Experimentally, Fe2P (P-62m) has an ordered moment of 2.2 μB (for Fe, the largest, at the site with five P neighbours, by neutron diffraction). Calculations on barringerite (Fe2P) with rVV10 yield a spin moment per Fe atom of 2.14 μB. In the lab, InBr3 (C2/m) shows a = 6.646, b = 11.641, c = 6.633 Å (diffraction, on the paper's own axes). Calculations on InBr3 (No. 12) with vdW-DF2 yield an a-axis lattice constant of 7.025 Å, a unit-cell parameter b of 12.151 Å, a cell length c of 6.891 Å and a unit-cell angle β of 109.37 °. When BaO (Fm-3m) is measured, the band gap is 4.0 eV (rocksalt). With QSGW, we obtain for B1 BaO (single point on the r2SCAN geometry) a calculated band gap of 5.37 eV. Measurements on Co3O4 (Fd-3m) find a shear modulus of 83.7 GPa (polycrystal, 295 K, resonant ultrasound spectroscopy), a Young's modulus of 219 GPa (polycrystal, 295 K, resonant ultrasound spectroscopy) and a Poisson's ratio of 0.308 (polycrystal, 295 K, resonant ultrasound spectroscopy). With HSEsol, we obtain for Co3O4 (No. 227) a G (polycrystalline average) of 99.3 GPa, an E_iso of 263 GPa, an isotropic Poisson ratio ν of 0.326, a C11 of 348 GPa, a C12 of 204 GPa and a C13 of 204 GPa. As measured, ScOs2 (P63/mmc) has a = 5.179, c = 8.484 Å (C14). Calculations on ScOs2 (No. 194) with AM05 yield an a-axis lattice constant of 5.158 Å and a cell length c of 8.433 Å. Measurements on BiCu3S3 (P212121) find a highest zone-centre phonon of 331 cm⁻¹ (film, Raman). Calculations on BiCu3S3 (P212121) with PBE+D3 (remark: it relaxed far from the starting structure; without LO-TO splitting) yield a maximum zone-center phonon frequency (no LO-TO splitting) of 362 cm^-1. Calculations on BaMn2Sb2 (No. 139) with PBE+D3 (remark: D3 may have made this false) yield a mean atomic volume of 26.0 A^3/atom. With GGA-PBEsol, we obtain for Ba2GdInTe5 (No. 36) a formation enthalpy of -1.31 eV/atom. When V3Ir (Pm-3n) is measured, the volume is 13.70 Å³/atom (diffraction). Calculations on A15 V3Ir (Pm-3n) with r2SCAN+D4 yield a mean atomic volume of 13.3 A^3/atom. Measurements on TaV2 (Fd-3m) find a = 7.16 Å (diffraction). Calculations on C15 TaV2 (Fd-3m) with r2SCAN+D3 yield an a-axis lattice constant of 7.060 Å. With HSEsol, we obtain for olivine-type Cd2GeO4 (No. 62) a calculated minimum direct band gap of 2.80 eV. Calculations on C15 YFe2 with HSE yield a formation enthalpy of 0.11 eV/atom. When CdTeO3 (phase not stated) is measured, the band gap is 3.9 eV (direct). Calculations on β-CdTeO3 (Pnma) (on the r2SCAN structure) with HSE yield a calculated band gap of 3.83 eV. Calculations on ZrAu2 (No. 139) with HSE yield a mean atomic volume of 18.7 A^3/atom. Experimentally, PbMoO4 (I41/a) has a formation enthalpy of -1051.9 kJ/mol (wulfenite, 298.15 K). With r²SCAN, we obtain for wulfenite (PbMoO4) a formation enthalpy of -1.97 eV/atom. Calculations on BaMnF4 (No. 36) with SCAN yield a formation enthalpy of -3.54 eV/atom.